Ga₂AlB₃N₂P₄ (Cm) (-0.75% biaxial strain parallel to (001)) was studied in r2SCAN (remark: without LO-TO splitting), where its highest zone-center phonon equals 924 cm⁻¹.
Within HISS, full-Heusler ScCo₂Sn (at 10 GPa) (remark: doubtful; without LO-TO splitting) is found to have a highest zone-center phonon of 298 cm⁻¹.
Mg3HgTe4 (P-43m) was studied in BLYP (remark: without LO-TO splitting), where its highest zone-center phonon equals 244 cm⁻¹.
SrSbBiO₆ (P312) (uniaxial strain ε = -3% along [112̄0]) was studied in r2SCAN (remark: without LO-TO splitting), where its highest zone-center phonon equals 649 cm⁻¹.
Within PET-OMat-S (machine-learned potential), cubic Laves phase TiCr₂ (remark: without LO-TO splitting) is found to have a highest zone-center phonon of 413 cm⁻¹.
Cl (R3̄m) was studied in HSE06+D3 (remark: without LO-TO splitting), where its highest zone-center phonon equals 572 cm⁻¹. Experimentally, Cl (Cmce) has a highest zone-centre phonon of 539 cm⁻¹ (Raman spectroscopy).
SbAlB₂P₄ (Pm) (lattice parameters set to GaAlB₂P₄ values) was studied in PET-OMat-S (machine-learned potential) (remark: without LO-TO splitting), where its highest zone-center phonon equals 716 cm⁻¹.
Within MACE-MPA-0 (machine-learned potential), Cd₃S₂Se (Immm) (remark: without LO-TO splitting) is found to have a highest zone-center phonon of 216 cm⁻¹.
Hf₆TeSe₃ (Amm2) was studied in rVV10 (remark: without LO-TO splitting), where its highest zone-center phonon equals 196 cm⁻¹.
Within r2SCAN, ZrV₄Hf (F4̄3m) (lattice parameters set to ZrV₄W values) (remark: without LO-TO splitting) is found to have a highest zone-center phonon of 284 cm⁻¹.
Within PET-OMat-S (machine-learned potential), NbMo₂ (P4/mmm) (remark: without LO-TO splitting) is found to have a highest zone-center phonon of 252 cm⁻¹.
HfTi₂Li₃ (P4/mmm) was studied in HSE06 (remark: without LO-TO splitting), where its highest zone-center phonon equals 425 cm⁻¹.
Within r2SCAN, cubic Ni₄N (+2.4% (001) biaxial strain, out-of-plane dimension fixed) (remark: without LO-TO splitting) is found to have a highest zone-center phonon of 613 cm⁻¹.
Y₂ZnNi₃ (R3̄m) was studied in HISS+SOC (remark: without LO-TO splitting), where its highest zone-center phonon equals 260 cm⁻¹.
Within MACE-MPA-0 (machine-learned potential), Nb₂AuC (R3̄m) (+1% biaxial strain parallel to (101̄0)) (remark: without LO-TO splitting) is found to have a highest zone-center phonon of 455 cm⁻¹.
half-Heusler LuNiSb (F-43m) was studied in PBEsol (remark: without LO-TO splitting), where its highest zone-center phonon equals 196 cm⁻¹.
Cd3ZnS3Te (R3m) was studied in Stillinger-Weber (force field) (remark: without LO-TO splitting), where its highest zone-center phonon equals 402 cm⁻¹.
Sr₃GaPO₃ (P6₃/mmc) was studied in r²SCAN+D4 (remark: without LO-TO splitting), where its highest zone-center phonon equals 818 cm⁻¹.
Within rVV10, epsilon-InSe (remark: without LO-TO splitting) is found to have a highest zone-center phonon of 211 cm⁻¹. Experiment gives it a highest zone-centre phonon of 226 cm⁻¹ (Raman scattering).
BaSn₃O₄ (P6̄2c) was studied in MACE-MPA-0 (machine-learned potential) (remark: without LO-TO splitting), where its highest zone-center phonon equals 537 cm⁻¹.
Within SG4, ZrSn₂GeO₈ (I4̄) (remark: without LO-TO splitting) is found to have a highest zone-center phonon of 725 cm⁻¹.
AgBi₂AsS₂ (I4̄m2) (at 1 GPa) was studied in PBEsol (remark: without LO-TO splitting), where its highest zone-center phonon equals 253 cm⁻¹.
NaCl-type CdSe (+2.4% (110) biaxial strain, out-of-plane dimension fixed) was studied in PET-MAD-S 1.6 (machine-learned potential) (remark: without LO-TO splitting), where its highest zone-center phonon equals 84 cm⁻¹. When unstrained CdSe (wurtzite, P63mc) is measured, the zone-centre TO phonon is 166.5 cm⁻¹ (single crystal, A1).
Within PBEsol, chalcopyrite CuBTe₂ (remark: without LO-TO splitting) is found to have a highest zone-center phonon of 532 cm⁻¹.